DFT results

According to r2SCAN, Ag2InAlTe4 (I-4) has a r2SCAN high-frequency relative permittivity of 8.40.
According to r2SCAN, a neutral iridium-site vacancy (V_Ir) in FeIr3 (Pm-3m) (in the iridium-rich limit) has a formation energy of 1.81 eV.
At the HSE06 level, Cu2CdSnTe2S2 (Fmm2) shows a calculated energy gap of 0.53 eV.
At the r2SCAN level, PbMgF6 (R-3) shows a calculated lowest direct bandgap of 4.07 eV.
Experimentally, ZnAl2Se4 (I-4) has a band gap of 3.68 eV (single crystal, 10 K, direct, from A exciton series limit, E||c, excitonic reflection spectra), a band gap of 3.52 eV (13 K, optical energy gap) and a density of 4.37 g/cm³ (chalcopyrite type). According to HSE06, ZnAl2Se4 (I-4) has a calculated lowest direct bandgap of 3.27 eV, a calculated band gap including spin-orbit coupling of 3.14 eV, a ρ of 4.24 g cm⁻³ and an energy relative to competing phases of -17 meV atom⁻¹.
According to r²SCAN+rVV10, NbP (P-6m2) has a volume per atom of 15.9 A^3/atom.
According to RPBE, the (001) surface of Pd3Bi2S2 (C2/m) has a work function Φ of 4.44 eV.
At the r2SCAN level, Zr3Al (P63/mmc) (elements: metals) shows a minimum swap energy ΔE_swap over pairs of unlike atoms of 1.30 eV.
At the r²SCAN+rVV10 level, Cu2CdSnSe3S (Cm) shows a rigidity modulus of 22 GPa and a Young's modulus E of 60 GPa.
At the HSE06 level, RbLiMgO2 (C2/m) shows a calculated energy gap of 4.96 eV.
At the r2SCAN level, Ca3Ag3Zn2 (Cmcm) shows a ρ of 5.13 g cm⁻³, an energy relative to competing phases of 3 meV atom⁻¹, a cohesive energy of 2.52 eV/atom and an electronic density of states at the Fermi level N(EF) of 0.47 per eV per atom.
At the r2SCAN level, carbon in an interstitial position (C_i) in Ni9GaB8 (Cmcm) shows a binding energy Eb of one inserted C atom of -3.18 eV, a relaxation volume of one C interstitial of 8.9 Å³ and a change in total cell magnetisation on addition of one carbon atom of 0.00 μ_B.
According to r2SCAN, AgCuZnSiTe4 (I-4) has a ρ of 5.71 g cm⁻³, an energy relative to competing phases of 1 meV atom⁻¹ and a cohesive energy of 2.98 eV/atom.
At the r²SCAN+U level, CaSnF6 (R-3) shows a net magnetic moment μ of 0.00 μB per atom.
At the r²SCAN+rVV10 level, Ta2Ni3S8 (Pbam) shows a compression modulus of 41 GPa.
At the r2SCAN level, Li2Mg2Cu (R-3m) shows a calculated energy gap of 0.00 eV.